First-principles data

## LiCuS (space group F-43m, cubic), under 4 GPa
PBEsol+U results
lowest Γ-point phonon frequency excluding acoustic modes (imaginary reported as negative): 205.4 cm^-1
relative permittivity εr (electronic contribution, averaged over directions): 6.387

## fcc Sc
PBEsol results
volume per atom: 23.6 Å³ per atom
experiment: volume 23.41 Å³/atom (diffraction)

## CaHfTa2O8 (space group P2, monoclinic), uniaxial strain ∥ [001]: -0.8%
PET-OMAD-S (machine-learned potential) results
total energy per atom referenced to zero strain: 0.456 meV atom⁻¹
uniaxial tensile stress (negative in compression): -1.514 GPa

## Al3Ga3N4Sb2 (space group P3m1, trigonal)
rVV10 results
volume per atom: 16.4 Å³ per atom

## SnSi4C5 (space group I-4m2, tetragonal), [100]–[001] shear strain: +5.4%
PBEsol+D3 results
total energy per atom referenced to zero strain: 20.08 meV atom⁻¹
shear stress τ: 10.43 GPa

## CdZrO3 (space group R3c, rhombohedral), uniaxial strain ∥ [1-100]: -3%
HSE06@PBE results
theoretical min. direct gap: 4.189 eV

## Ba2SnGeF12 (space group C2/m, monoclinic)
PBEsol results
average of the 6 shortest interatomic distances from the Sn site: 1.976 Å

## VWO5 (space group Pmn21, orthorhombic), FM spin arrangement
PBE+U results
maximum spin magnetic moment on a single atom: 1.013 μB

## AlIn2N3 (space group P-3m1)
PET-OMAD-S (machine-learned potential) results
second-order elastic constant C44: 108.5 GPa
νH: 0.247
longitudinal acoustic velocity (polycrystalline average): 6.779 km s⁻¹
polycrystalline shear wave velocity: 3.930 km s⁻¹
Debye temperature from elastic constants: 581.7 K

## δ′-LiAl3, [001]–[110] shear strain: +6.75%
PBEsol results
remark: doubtful
⟨vF⟩: 11.40 10⁵ m/s

## Ta4WN5 (space group P-6m2), +2% uniaxial strain along [0001], other dimensions held
LAK results
density of states within about 0.2 eV of the Fermi energy: 0.237 states/eV per atom

## Ba2GaNbO6 (space group Pmm2)
WC results
electron effective mass: 0.66 m_e

## GeSiCSn (space group Cm, monoclinic), uniaxial strain ∥ [001]: +0.5%
PET-MAD-S 1.6 (machine-learned potential) results
volume per atom: 18.3 Å³ per atom

## Nb2O5 (space group Pmmn), +1.2% biaxial strain in the (001) plane
PBE results
volume per atom: 14.5 Å³ per atom
experiment: unstrained Nb2O5 (C2/c): volume 11.91 Å³/atom (diffraction)

## InN (space group P63/mmc)
PBE+D3(BJ) results
modulus of rigidity (Hill average): 38.70 GPa
VRH-averaged elastic modulus E: 107.2 GPa
E − EWZ: 330.2 meV atom⁻¹
νH: 0.385

## wolframite-type ScNbO4 (space group P2/c, monoclinic), (001)-plane biaxial strain: +2%
r2SCAN results
remark: doubtful
shortest center-to-vertex distance in the O coordination polyhedron: 1.889 Å

## AgCuAl (space group Imm2, orthorhombic), under 3 GPa
r2SCAN results
density of states within about 0.2 eV of the Fermi energy: 0.204 states/eV per atom
⟨vF⟩: 11.79 10⁵ m/s

## Mo2SSeTe2 (space group P3m1, trigonal), (0001)-plane biaxial strain: +2%
LDA results
total energy per atom referenced to zero strain: 10.47 meV atom⁻¹
mean in-plane stress σ∥ (positive = tensile): 3.937 GPa

## WMo2VTe8 (space group Pm), +0.5% biaxial strain in the (001) plane
PBE+D3(BJ) results
longest Te–neighbour distance in the first coordination sphere: 2.821 Å
lattice strain perpendicular to the (001) planes: -0.371 %

## CdZnSSe (space group Pmm2, orthorhombic)
PBEsol results
remark: without LO-TO splitting
ω_max(Γ): 269 cm^-1

## In2BAlSb4 (space group P-4m2, tetragonal)
revTPSS results
remark: doubtful: it includes the strain energy of another functional's geometry
heat of formation: 0.23 eV atom⁻¹

## InAlAsSb (space group R3m), -1.2% biaxial strain in the (0001) plane
r2SCAN+D3(BJ) results
theoretical min. direct gap: 0.354 eV

## SnCdSSe, sheet
LAK results
remark: doubtful
ionization energy: 4.09 eV

## Bi2SbS3 (space group P-3m1)
PET-OMat-S (machine-learned potential) results
lowest Γ-point phonon frequency excluding acoustic modes (imaginary reported as negative): 26.16 cm^-1

## Pt2Pd3Ge2Sn3 (space group P3m1, trigonal), under 2 GPa
r2SCAN results
change in cell volume: -2.004 %

## thortveitite-type In2Si2O7, under 6 GPa
HSE06@PBE results
theoretical min. direct gap: 4.972 eV

## cubic BaTiO3 (space group Pm-3m, cubic), [110] axis strained by +1%, remaining dimensions unchanged
PBEsol results
total energy per atom referenced to zero strain: 1.328 meV atom⁻¹
uniaxial tensile stress (negative in compression): 3.297 GPa

## SiGe (space group P63mc, hexagonal), [11-20]–[1-100] shear strain: +1.5%
PBE results
total energy per atom referenced to zero strain: 0.892 meV atom⁻¹
shear stress τ: 0.875 GPa

## CdI2-type HfSe2, uniaxial strain ∥ [11-20]: -0.5%
GW (G₀W₀@PBE) results
theoretical min. direct gap: 2.077 eV
experiment: unstrained HfSe2 (1T, P-3m1): smallest direct gap 2.02 eV (reflectivity)

## MnFe3Pt2Pd2 (space group Pmmm, orthorhombic)
PBEsol results
heat of formation: -0.05 eV atom⁻¹

## Sc3InAlN5 (space group Cm, monoclinic)
PET-OMAD-S (machine-learned potential) results
volume per atom: 10.9 Å³ per atom

## Ta3W5 (space group Pmmm, orthorhombic)
PBEsol results
heat of formation: -0.09 eV atom⁻¹